1. rhombohedral TeZn (space group R-3m): r2SCAN+D3(BJ) volume per atom 27.9 Å³/atom; vs expt.: TeZn (F-43m): volume 28.08 Å³/atom (diffraction)
2. tetragonal GeHf2O8Si (space group I-4m2): SevenNet-l3i5 (machine-learned potential) volume per atom 11.4 Å³/atom
3. rhombohedral Cs3PSe3 (space group R3m): DFT-PBEsol volume per atom 36.0 Å³/atom
4. tetragonal As4CdGeSiZn (space group I-4): DFT (LDA) volume per atom 22.9 Å³/atom
5. tetragonal GaMgPd4Y6 (space group I4/mmm): DFT-PBEsol volume per atom 21.8 Å³/atom
6. Hf2MoSi2 (space group P4/mbm): DFT-HSE06 volume per atom 16.6 Å³/atom
7. orthorhombic Al3Ni2SiTaTi (space group Pmm2): DFT-r2SCAN volume per atom 14.1 Å³/atom
8. triclinic CoRh3Sb8 (space group P1): DFT-PBEsol volume per atom 21.1 Å³/atom